Simulation summary

1. B2 MgLa (Pm-3m), -2% uniaxial strain along [001]: DFT (r2SCAN) bulk resistivity at room temperature 59.8 μΩ-cm
2. CrB-type CaSi (Cmcm), +1.6% biaxial strain in the (001) plane: DFT (PBEsol) bulk resistivity at room temperature 34.2 μΩ-cm; vs measured: unstrained CaSi (Cmcm): resistivity 282 μΩ cm (polycrystal, 273 K)
3. TiTaAl2 (Pmmm): DFT (PBEsol) bulk resistivity at room temperature 18.1 μΩ-cm
4. L12 HfIr3, +2.4% biaxial strain in the (001) plane, other dimensions held: DFT (PBEsol) bulk resistivity at room temperature 12.9 μΩ-cm
5. rock-salt scandium monosulfide (No. 225), +0.8% uniaxial strain along [001]: DFT (r2SCAN) bulk resistivity at room temperature 36.6 μΩ-cm; vs measured: unstrained ScS (Fm-3m): resistivity 20 μΩ cm (300 K)
6. infinite-layer CaCuO2, +1% biaxial strain in the (100) plane: DFT (PBEsol) bulk resistivity at room temperature 6.8 μΩ-cm
7. B2 ruthenium aluminide (No. 221), at 5 GPa: DFT (PBEsol) bulk resistivity at room temperature 6.2 μΩ-cm; vs measured: RuAl (Pm-3m) at ambient pressure: resistivity 14.3 μΩ cm (polycrystal, 300 K, van der Pauw)
8. Pt2Al3 (P-3m1): DFT (r2SCAN) bulk resistivity at room temperature 6.0 μΩ-cm
9. RuCu (No. 187): DFT (PBEsol) bulk resistivity at room temperature 14.9 μΩ-cm
10. hexagonal tantalum diboride, +5.4% shear strain between [1-100] and [0001]: DFT (PBEsol) bulk resistivity at room temperature 10.7 μΩ-cm; vs measured: unstrained TaB2 (P6/mmm): resistivity 14 μΩ cm (295 K, handbook value)
11. ZrMo2 Laves phase, at 10 GPa: DFT (r2SCAN) bulk resistivity at room temperature 11.6 μΩ-cm
12. rock-salt ScAs (Fm-3m), +2.4% biaxial strain in the (001) plane, other dimensions held: DFT (PBEsol) bulk resistivity at room temperature 17.4 μΩ-cm; vs measured: unstrained ScAs (Fm-3m): resistivity 219 μΩ cm (powder, 300 K, four-lead)
13. PtCu3 (Pm-3m), +1.5% biaxial strain in the (111) plane: DFT (PBEsol) bulk resistivity at room temperature 3.3 μΩ-cm; vs measured: unstrained PtCu3 (Pm-3m): resistivity 2.7 μΩ cm (298 K, ordered, phonon part only)
14. fcc elemental silver, +1.5% shear strain between [001] and [110]: DFT (PBEsol) bulk resistivity at room temperature 1.6 μΩ-cm; vs measured: unstrained Ag (Fm-3m): resistivity 1.59 μΩ cm (bulk)
15. B11 TiAg (P4/nmm): DFT (PBEsol) bulk resistivity at room temperature 11.3 μΩ-cm
16. In (indium) (No. 139), -2.4% uniaxial strain along [100]: DFT (PBEsol) bulk resistivity at room temperature 7.4 μΩ-cm; vs measured: unstrained In (I4/mmm): resistivity 8.37 μΩ cm (293 K, handbook value)
17. fcc calcium (No. 225), at 0.5 GPa: DFT (r2SCAN) bulk resistivity at room temperature 6.3 μΩ-cm; vs measured: Ca (Fm-3m) at ambient pressure: resistivity 3.45 μΩ cm (293 K, electrical conductivity)
18. NiCuSn2 (P-3m1), on the lattice of AuCuSn2: DFT (PBEsol) bulk resistivity at room temperature 12.9 μΩ-cm
19. hexagonal titanium diboride, -4.5% biaxial strain in the (0001) plane, other dimensions held: DFT (PBEsol) bulk resistivity at room temperature 4.0 μΩ-cm; vs measured: unstrained TiB2 (P6/mmm): resistivity 6.4 μΩ cm (single crystal, 298 K)
20. WNb (Pm-3m): DFT (PBEsol) bulk resistivity at room temperature 4.0 μΩ-cm
21. blue gold (AuIn2): DFT (PBEsol) bulk resistivity at room temperature 7.6 μΩ-cm; vs measured: resistivity 8 μΩ cm (295 K, quoted from Jan et al.)
22. CsCl-type LiAg (No. 221), -1% biaxial strain in the (110) plane: DFT (PBEsol) bulk resistivity at room temperature 7.0 μΩ-cm
23. bcc potassium metal, +1% uniaxial strain along [110]: DFT (PBEsol) bulk resistivity at room temperature 5.8 μΩ-cm; vs measured: unstrained K (Im-3m): resistivity 6.3 μΩ cm (273 K, ideal part, residual resistivity excluded)
24. B2 ScMg (Pm-3m): DFT (PBEsol) bulk resistivity at room temperature 26.8 μΩ-cm